First-principles data

According to r²SCAN, a neutral Sn vacancy (next to 1 Se and 5 Te) in Pb3Sn3SeTe5 (P2/m) (24-atom cell, from the pure elements) has a defect formation enthalpy ΔH$_{f}$ of 0.70 eV.
At the HSE level, a (11$\bar{2}$0) slab of NiSn (about 14 Å thick, with Sb for the outermost Sn) shows a calculated E$_{gap}$ of 0.00 eV.
According to r²SCAN, α-tungsten(VI) oxide (P4/nmm) has an average volume per atom of 14.0 Å³/atom. Measurements on it find a volume of 13.83 Å³/atom (diffraction).
According to r²SCAN, Se incorporated on the Sb sublattice (SeSb) (site 4 of 4) in Al$_{3}$As$_{4}$In$_{5}$Sb$_{4}$ (R3m) (1 in 12) has a unit cell dimension a of 4.371 Å, a unit-cell parameter c of 85.72 Å, a doped-site bond distance d$_{avg}$, averaged over the 4 nearest neighbours of 2.675 Å and a change in average atomic volume of -0.148 %.
At the BEEF-vdW level, Pt substituting for Ir (14-fold site) in Zr3Ir4 (R-3) (1 in 16) shows a density of states N(E) averaged over approximately E$_{F}$ ± 0.4 eV of 0.614 states/eV per atom.
At the PET-OMat-S (machine-learned potential) level, Ag2Zn2AlGaTe6 (P1) shows an energy of mixing ΔE$_{mix}$ (reference states: AgZnGaTe$_{3}$ and AgZnAlTe$_{3}$, both in space group Cm) of -0.101 meV/atom.
At the SCAN+rVV10 level, AgIn$_{4}$ (110) (I4/mmm) (7.0 Å film) shows a vacuum work function of 4.22 eV.
At the GGA-PBEsol level, Fe$_{6}$V$_{7}$ (10$\bar{1}$1) (R$\bar{3}$m) (11.9 Å film) (remark: doubtful) shows a vacuum work function of 4.30 eV.
At the HSE level, cubic AlCs$_{2}$F$_{6}$Na (110) (Fm$\bar{3}$m) (6.1 Å film) shows a surface energy per unit area of 0.32 J m⁻².
At the DFT-LDA level, a sheet of As2O3 (C2) (3 layers) shows an EA of 2.56 eV.
At the r²SCAN level, a (001) slab of AgBS$_{2}$ (about 9 Å thick (on the ordered crystal's own axes), with O for the outermost S) shows an EA of 4.19 eV.
According to OFR2, Al$_{2}$Pd$_{2}$Ti$_{3}$ (R$\bar{3}$m) has a density of states N(E) averaged over approximately E$_{F}$ ± 0.4 eV of 0.615 states/eV per atom, a spin polarization P close to the Fermi level of 18.32 % and a largest atomic spin magnetic moment of 1.153 μB.
According to HSE03, AlFe$_{2}$LaO$_{6}$ (100) (Imm2) (11.1 Å film) has a calculated E$_{gap}$ of 1.98 eV.
According to r2SCAN+SOC, Al$_{2}$GaP$_{3}$ (110) (C222$_{1}$) (5.2 Å film) (remark: doubtful: it includes the strain energy of another functional's geometry) has a surface energy per unit area of 1.14 J m⁻².
At the HSE level, a neutral Ta-site vacancy (VTa) in CMo$_{2}$N$_{2}$Ta (P$\bar{6}$m2) (24-atom cell) shows a density of states N(E) averaged over approximately E$_{F}$ ± 0.4 eV of 0.233 states/eV per atom.
According to r²SCAN, Ag incorporated on the Cu sublattice (AgCu) in Al$_{3}$Cu$_{2}$NiZr$_{3}$ (P31m) (1 in 6) has a density of states N(E) averaged over approximately E$_{F}$ ± 0.4 eV of 0.522 states/eV per atom.
According to rVV10, Mo incorporated on the Sb sublattice (MoSb) (site 2 of 2) in hexagonal GST-147 (P$\bar{3}$m1) (1 in 12) has a total spin moment per cell of 3 μB and a largest atomic spin magnetic moment of 2.170 μB.
At the PBEsol+DMFT level, ziesite (copper pyrovanadate) (remark: not the ground state) shows a long-time d-shell moment in the paramagnet (maximum over sites) of 0.873 μB and a max. d-shell μ$_{inst}$ of 0.963 μB.
According to vdW-DF-cx, BaIrGa2 (P63/mmc) has a calculated E$_{gap}$ of 0.00 eV.
At the HSE03 level, PbCl2-type europium(II) chloride (010) (4.4 Å film) shows an EA of 1.99 eV.
At the HSE level, Bi substituting for As in CdSiPAs (I212121) (6.25% Bi) shows a calculated largest energy gap near the Fermi level of 1.719 eV and a calculated HOMO-LUMO energy gap ΔE$_{HL}$ of 1.719 eV.
At the GGA-PBEsol level, Ba$_{2}$Se$_{4}$V (P2$_{1}$/m) shows a magnetic moment of 0.14 Bohr magnetons per atom.
According to GGA-PBEsol, Ag substituting for Cu in RhPtCuAl (F-43m) (1 in 8) has a density of states N(E) averaged over approximately E$_{F}$ ± 0.4 eV of 0.435 states/eV per atom.
At the r2SCAN+rVV10 level, a neutral N-site vacancy (VN) in C$_{4}$HgMnN$_{4}$S$_{4}$ (P1) (28-atom cell) shows a calculated largest energy gap near the Fermi level of 0.962 eV and a calculated HOMO-LUMO energy gap ΔE$_{HL}$ of 0.962 eV.
At the GGA-PBEsol level, K2CdSnS4 (C2) shows a bulk modulus of 23 GPa.
At the PET-OMat-S+D3(BJ) (machine-learned potential) level, CrMo (Fd$\bar{3}$m) shows an average volume per atom of 13.3 Å³/atom.
According to HSE, Sc incorporated on the Ti sublattice (ScTi) in Cr$_{4}$TaTi (F$\bar{4}$3m) (1 in 4) has a substitution energy of 0.83 eV.
At the GGA-PBEsol level, a neutral Fe-site vacancy (VFe) (next to 3 Fe, 1 Mn and 8 Ni) in Fe$_{3}$Mn$_{2}$Ni$_{5}$ (P2/m) (30-atom cell, from the pure elements) (remark: doubtful) shows a defect formation enthalpy ΔH$_{f}$ of 1.01 eV.
At the r²SCAN level, a neutral Co-on-Pd antisite in Co3PdN (Pm-3m) (35-atom cell, from the pure elements) shows a defect formation enthalpy ΔH$_{f}$ of 0.43 eV.
At the HSE level, the neutral H interstitial (H$_{\mathrm{i}}$) in Chevrel-phase KMo$_{6}$S$_{8}$ (30-atom cell) shows a density of states N(E) averaged over approximately E$_{F}$ ± 0.4 eV of 0.444 states/eV per atom.
At the AM05 level, Au incorporated on the Pt sublattice (AuPt) in MoNi$_{2}$Pt (Pnma) (1 in 8) (remark: doubtful: it includes the strain energy of another functional's geometry) shows a substitution energy of 1.07 eV.
At the GGA-PBEsol level, neutral interstitial Fe (Fe$_{\mathrm{i}}$) in BaFeO$_{6}$Os (P312) (27-atom cell, from the pure elements) (remark: doubtful) shows a defect formation enthalpy ΔH$_{f}$ of -0.28 eV.